At the DFT-PBE level, intermetallic YNbPtZn [Pm, monoclinic] shows a shortest distance from Nb to its first shell of neighbours of 2.635 Å and a longest distance from Nb to its first shell of neighbours of 3.413 Å.

At the TPSS level, ordered Ga₀.₇₅Al₀.₂₅P₀.₅As₀.₅ [R3m, rhombohedral] shows a hole mass (harmonic mean over directions) of 0.174 m_e.

According to AM05, palladium nickel cadmium nitride (Pd₃Ni₃Cd₂N₂) [P4mm, tetragonal] has a density of states within about 0.2 eV of the Fermi level of 0.612 states/eV per atom.

At the PET-OMat-S (machine-learned potential) level, intermetallic CoPtFe [P3m1, trigonal] shows a volume of 13.1 Å³ per atom.

According to rigid-ion Morse (force field), BaCaTi2O6 [P4/mmm] (+1.5% uniaxial strain along [100]) has an energy relative to the unstrained cell of 1.245 meV/atom and a uniaxial stress, positive in tension of 2.157 GPa.

At the DFT-PBEsol level, zirconium tantalum silicide (ZrTaSi₄) [F222, orthorhombic] (+3% [001] uniaxial strain, lateral dimensions fixed) shows a mean distance to the nearest neighbour of 2.636 Å, a shortest distance from Zr to its first shell of neighbours of 2.690 Å and a longest distance from Zr to its first shell of neighbours of 3.326 Å.

According to DFT-PBE, AgLiSb₂F₁₂ [R-3m, rhombohedral] (under an applied pressure of 7.5 GPa) has a calculated band gap of 1.40 eV.

At the DFT-PBE level, calcium iron hydride (CaFeH₃) [Pm-3m, cubic] shows a largest spin moment on one atom of 1.073 μB.

At the DFT-PBEsol level, intermetallic MnFeCo₃Ni₃ [R-3m, rhombohedral] (+1.6% biaxial strain in (0001), no Poisson relaxation) (remark: doubtful) shows an energy relative to the unstrained cell of 7.827 meV/atom.

At the WC level, ordered Mo₀.₅W₀.₅O₃ [P4mm, tetragonal] shows a calculated band gap of 0.17 eV.

According to GW (G0W0@PBE), beta-gallium selenide (biaxially strained by +2% in the (0001) plane) has a calculated smallest direct gap of 1.218 eV. In experiments on unstrained GaSe (P63/mmc), the smallest direct gap is 1.97 eV (powder, diffuse reflectance).

At the GW (G0W0@LDA) level, B1 potassium iodide shows a calculated band gap of 5.99 eV. As measured, KI (Fm-3m) has a band gap of 6.0 eV (rocksalt).

At the DFT-PBE level, calcium titanium tin oxide (Ca₃Ti₂SnO₉) [Cm, monoclinic] shows a density of 3.989 g/cm³, a mean distance to the nearest neighbour of 1.990 Å, a lattice constant a of 10.69 Å, a lattice constant b of 5.393 Å, a lattice constant c of 7.017 Å and a β of the conventional cell of 99.79 °.

According to DFT (LDA), NbMo₃S₄Se₄ [P3m1, trigonal] (remark: doubtful: it includes the strain energy of another functional's geometry) has an energy of formation of -0.93 eV per atom.

At the PET-OMat-S (machine-learned potential) level, TiPtSiGe [Pmn21] (+2% uniaxial strain along [100]) shows an energy relative to the unstrained cell of 1.277 meV/atom and a uniaxial stress, positive in tension of 1.314 GPa.

According to vdW-DF, Al₃B₅As₈ [Cm, monoclinic] (biaxially strained by -1% in the (010) plane) has a density of states within about 0.4 eV of the Fermi level of 0.059 states/eV per atom.